DFT results

- trigonal Mo2TiS5Se [P3m1, No. 156]: rVV10 DOS within ~0.2 eV of EF 0.206 states/eV per atom
- orthorhombic Mn2FeCo [Pmmm, No. 47], +1.5% biaxial strain in the (001) plane, other dimensions held: PBE DOS within ~0.2 eV of EF 1.225 states/eV per atom, Fermi-surface average of vF 2.199 10⁵ m/s, spin polarization near the Fermi level 52.27 %, largest atomic spin magnetic moment 2.302 μB
- trigonal PtNi [P-3m1, No. 164]: PBEsol DOS within ~0.2 eV of EF 1.893 states/eV per atom, Fermi-surface average of vF 2.309 10⁵ m/s, spin polarization near the Fermi level -72.09 %, largest atomic spin magnetic moment 0.801 μB, isotropically averaged Drude plasma energy 6.439 eV, ħω_p,ab 6.745 eV [experiment: Ni0.5Pt0.5 (alloy, Fm-3m): ordered moment 0.28 μB (for Ni, magnetic diffuse neutron scattering)]
- hexagonal Ti2CSn [P63/mmc, No. 194], on the lattice of Hf2CSn: PBEsol DOS within ~0.2 eV of EF 0.670 states/eV per atom
- orthorhombic InSbTe3 [Immm, No. 71], at 4 GPa: PBE (remark: doubtful) DOS within ~0.2 eV of EF 0.361 states/eV per atom
- hexagonal LiRh [P-6m2, No. 187]: r2SCAN DOS within ~0.2 eV of EF 0.829 states/eV per atom
- rhombohedral ordered Sn0.5Ge0.5 [R-3m, No. 166]: PBEsol DOS within ~0.2 eV of EF 0.203 states/eV per atom
- orthorhombic Sr2GaAl2Ge [Pmm2, No. 25], +0.75% biaxial strain in the (100) plane: PW91 DOS within ~0.2 eV of EF 0.335 states/eV per atom
- rhombohedral SnTiC2 [R-3m, No. 166], at 3 GPa: PBE+SOC DOS within ~0.2 eV of EF 0.200 states/eV per atom, Fermi-surface average of vF 5.052 10⁵ m/s
- NaCl-type LaS, at 0.5 GPa: PBEsol DOS within ~0.2 eV of EF 0.536 states/eV per atom, Fermi-surface average of vF 7.374 10⁵ m/s, melting temperature Tm 2705 K [experiment: LaS (Fm-3m) at ambient pressure: melting point 2300 °C, or 2573 K]
- C15 ZrZn2 [Fd-3m, No. 227]: PW91 DOS within ~0.2 eV of EF 1.241 states/eV per atom
- monoclinic TaPtS4 [P2/m, No. 10], at 1 GPa: r2SCAN+D3(BJ) DOS within ~0.2 eV of EF 0.548 states/eV per atom
- MoReSe3S, two-dimensional crystal, +1.2% uniaxial strain along a shortest lattice vector: PBEsol DOS within ~0.2 eV of EF 0.494 states/eV per atom, energy relative to the unstrained structure 1.393 meV per atom, uniaxial stress (tension positive) 1.104 N/m
- hexagonal Na2AuNbO4 [P-6m2, No. 187]: AM05 (remark: doubtful: the k-mesh, or the interpolation on it, may be too coarse) DOS within ~0.2 eV of EF 0.162 states/eV per atom
- orthorhombic SnBi [Cmce, No. 64]: RPBE DOS within ~0.2 eV of EF 0.566 states/eV per atom
- monoclinic Ni4AuAgSn4 [Pm, No. 6]: optB88-vdW DOS within ~0.2 eV of EF 0.412 states/eV per atom
- MnB2 [P6/mmm]: r2SCAN (remark: not the ground state) DOS within ~0.2 eV of EF 0.409 states/eV per atom, Fermi-surface average of vF 3.302 10⁵ m/s, spin polarization near the Fermi level 50.83 %, largest atomic spin magnetic moment 2.973 μB [experiment: ordered moment 2.6 μB (powder, for Mn, neutron diffraction)]
- orthorhombic Cd3PBi [Cmme, No. 67], at 2 GPa: PBE (remark: doubtful) DOS within ~0.2 eV of EF 0.311 states/eV per atom
- cubic Se [Pm-3m, No. 221]: r2SCAN+D3(BJ) DOS within ~0.2 eV of EF 0.457 states/eV per atom, Fermi-surface average of vF 16.84 10⁵ m/s
- TaS2, two-dimensional crystal, +1.6% biaxial strain in its plane: PBE DOS within ~0.2 eV of EF 0.788 states/eV per atom, energy relative to the unstrained structure 7.777 meV per atom, average in-plane stress (tensile positive) 2.368 N/m
- InGeSbTe4 [I-4m2]: PBEsol DOS within ~0.2 eV of EF 0.390 states/eV per atom
- trigonal MnVAs2 [P-3m1, No. 164]: LDA DOS within ~0.2 eV of EF 0.858 states/eV per atom, Fermi-surface average of vF 2.472 10⁵ m/s, spin polarization near the Fermi level -11.99 %, largest atomic spin magnetic moment 2.479 μB
- cubic FeIrPt2 [Fm-3m, No. 225], on the lattice of FeIrNi2: WC DOS within ~0.2 eV of EF 1.005 states/eV per atom, Fermi-surface average of vF 3.813 10⁵ m/s, spin polarization near the Fermi level -7.16 %, largest atomic spin magnetic moment 2.299 μB
- ReSeTe, two-dimensional crystal: LDA DOS within ~0.2 eV of EF 1.133 states/eV per atom